{"compound": "TaIBr3", "space_group": "#71", "method": "r²SCAN+D4", "volume per atom [Å³ per atom]": 32}
{"compound": "LaTaO4", "space_group": "Cmc21", "method": "r²SCAN", "volume per atom [Å³ per atom]": 14, "experiment": "volume = 13.63 Å³/atom (diffraction)"}
{"compound": "VWP", "space_group": "#62", "method": "r²SCAN", "volume per atom [Å³ per atom]": 13}
{"compound": "MgNb2O4", "space_group": "#44", "method": "r²SCAN", "volume per atom [Å³ per atom]": 11}
{"compound": "RbPd2As2", "space_group": "#63", "method": "r²SCAN+rVV10", "volume per atom [Å³ per atom]": 24}
{"compound": "RuO2", "space_group": "P42/mnm", "method": "PBEsol", "volume per atom [Å³ per atom]": 10, "experiment": "volume = 10.46 Å³/atom (diffraction)"}
{"compound": "Ac2CCl2", "space_group": "R-3m", "method": "r²SCAN+rVV10", "volume per atom [Å³ per atom]": 29}
{"compound": "BaIrPtAs2", "space_group": "#119", "method": "r²SCAN", "volume per atom [Å³ per atom]": 22}
{"compound": "Li3Ge4Br11", "space_group": "P-1", "method": "r²SCAN+D4", "volume per atom [Å³ per atom]": 29}
{"compound": "CsAuO", "space_group": "#63", "method": "r²SCAN+rVV10", "volume per atom [Å³ per atom]": 29, "experiment": "CsAuO (I4/mmm): volume = 26.54 Å³/atom (diffraction)"}
{"compound": "SrI2", "space_group": "Pca21", "method": "r²SCAN+rVV10", "volume per atom [Å³ per atom]": 42, "experiment": "SrI2 (Pbca): volume = 41.45 Å³/atom (diffraction)"}
{"compound": "ordered Mg0.75Zn0.25O", "space_group": "#221", "method": "HSE06", "volume per atom [Å³ per atom]": 9}